Calculated properties

## Ga2AsBi (I-42d, No. 122)
hybrid DFT (HSE06) results
C44: 44.41 GPa
highest Gamma-point phonon wavenumber of the calculated cell: 249.9 cm^-1
VRH Poisson's ratio: 0.238
longitudinal wave velocity of the polycrystalline aggregate: 3.951 km/s
vt (polycrystal): 2.317 km/s
Debye temperature ΘD from the average sound velocity: 254.7 K

## RbKTl2Br2Cl2 (P2/m)
hybrid DFT (HSE06) results
average distance between Cl and its 6 nearest neighbours: 3.336 Å
average distance between Br and its 6 nearest neighbours: 3.336 Å

## CuAl4 (R-3m, No. 166)
DFT (r2SCAN) results
remark: without LO-TO splitting
highest phonon wavenumber at q = 0 (without LO–TO splitting): 321 cm^-1

## Ca2ZrTiO6 (C2/m, No. 12), at the lattice parameters of Sr2ZrTiO6
r2SCAN0 results
calculated bandgap: 5.3 eV

## Cu2Sb-type manganese aluminum germanide
DFT (r2SCAN) results
length of lattice vector a: 3.858 Å
c-axis lattice parameter: 5.977 Å
D_calc: 5.771 g/cm^3
mean nearest-neighbour distance: 2.521 Å
average distance between Ge and its 9 nearest neighbours: 2.629 Å
experiment: a = 3.91, c = 5.943 Å (tetragonal, X-ray diffraction), density = 5.65 g/cm³ (tetragonal)

## RbKLi2S2 (P4mm, No. 99)
WC results
calculated minimum vertical band gap: 2.989 eV

## lithium aluminum disulfide (I-42d, No. 122)
AFQMC results
atomisation energy per atom: 4.345 eV atom⁻¹

## fluorite cadmium difluoride (Fm-3m, No. 225), -2.25% strain applied along the [111] axis
DFT (PBEsol) results
remark: without LO-TO splitting
highest phonon wavenumber at q = 0 (without LO–TO splitting): 307 cm^-1
experiment: unstrained CdF2 (Fm-3m): highest zone-centre phonon = 315 cm⁻¹ (300 K, Raman scattering)

## Ca4BiTe2I (I4/mmm, No. 139)
PET-OMat-S (machine-learned potential) results
volume per atom: 34 Å3/atom

## Sr2CaSnO (P4/mmm, No. 123)
MACE-MPA-0 (machine-learned potential) results
volume per atom: 26 Å3/atom

## CaAuAs (P-6m2, No. 187)
PET-OMAD-S (machine-learned potential) results
remark: without LO-TO splitting
highest phonon wavenumber at q = 0 (without LO–TO splitting): 195 cm^-1

## NbMoSi4 (C2/m, No. 12)
MS1 results
N(E) within ~0.2 eV of EF: 0.271 states/eV per atom

## Y6O (P-31m, No. 162), at the lattice parameters of Sc6O
WC results
N(E) within ~0.2 eV of EF: 1.101 states/eV per atom

## InGa2Al3As6 (P3m1, No. 156)
DFT (r2SCAN) results
D_calc: 4.576 g/cm^3
mean nearest-neighbour distance: 2.473 Å
length of lattice vector a: 4.049 Å
c-axis lattice parameter: 20.05 Å
mean first-shell distance at the As site: 2.483 Å

## LaPtGe3 (I4mm, No. 107), +1.5% strain applied along the [001] axis
DFT (PBEsol) results
volume per atom: 20 Å3/atom

## MgCd5S2Te4 (P3m1), at 1.5 GPa
hybrid DFT (HSE06) results
volume per atom: 31 Å3/atom

## Ag2Zn (I4/mmm, No. 139)
DFT (PBEsol) results
lowest q = 0 optical phonon frequency ν_opt (minus sign if imaginary): 97.28 cm^-1

## ZrTiSnS6 (P3m1, No. 156), -1% strain applied along the [11-20] axis
r2SCAN+D3(BJ) results
volume per atom: 22 Å3/atom

## MgAl2Se4 (I-42m, No. 121), +3% biaxial strain parallel to (001), zero out-of-plane strain
DFT (r2SCAN) results
remark: without LO-TO splitting
highest phonon wavenumber at q = 0 (without LO–TO splitting): 395 cm^-1

## CdSiF6 (R-3, No. 148)
r2SCAN+D3(BJ)-ATM results
me*: 0.60 m0

## BaCa2F6 (Immm, No. 71), at the lattice parameters of BaPb2F6
DFT (r2SCAN) results
remark: without LO-TO splitting
highest phonon wavenumber at q = 0 (without LO–TO splitting): 300 cm^-1

## PbSnSSe (R3m, No. 160), ε_biax = +1.6% in the (0001) plane
SOGGA results
volume per atom: 26 Å3/atom

## silver(I) cyanide (P6mm, No. 183)
rVV10 results
remark: doubtful: it relaxed to a cell whose proportions differ from the given one's by over 8%; without LO-TO splitting
highest phonon wavenumber at q = 0 (without LO–TO splitting): 2204 cm^-1
experiment: AgCN (R3m): highest zone-centre phonon = 2164 cm⁻¹ (powder, infrared spectroscopy)

## MgCrF6 (R-3, No. 148)
DFT (PBEsol) results
remark: doubtful
volume per atom: 13 Å3/atom
experiment: volume = 12.29 Å³/atom (diffraction)

## MnAg2AuS4 (I-42m, No. 121), +1% biaxial strain parallel to (001), zero out-of-plane strain
DFT (PBEsol) results
calculated bandgap: 0.0 eV

## Al2PAs (P21/m, No. 11)
GAM results
calculated bandgap: 0.8 eV

## ZnInGe (P4/nmm)
DFT (PBEsol) results
volume per atom: 20 Å3/atom

## BaCa3Pb8 (R32, No. 155)
DFT (PBEsol) results
calculated bandgap: 0.0 eV

## InGa3As2Sb2 (Amm2, No. 38), at 4 GPa
DFT (r2SCAN) results
remark: doubtful: the gap is so narrow that the bands may be crossed or inverted
calculated bandgap: 0.0 eV

## 2H-SiC (P63mc), +1.5% biaxial strain in the (11-20) plane, other dimensions held
DD-r2SCANH results
calculated minimum vertical band gap: 5.344 eV
experiment: unstrained SiC (3C, F-43m): smallest direct gap = 6.0 eV (298 K)

## PdCuZnAl (F-43m, No. 216)
DFT (PBEsol) results
lowest q = 0 optical phonon frequency ν_opt (minus sign if imaginary): 131.0 cm^-1

## GaBAs2 (P-4m2, No. 115), at 9 GPa
AM05 results
remark: doubtful: the gap is so narrow that the bands may be crossed or inverted
calculated minimum vertical band gap: 0.460 eV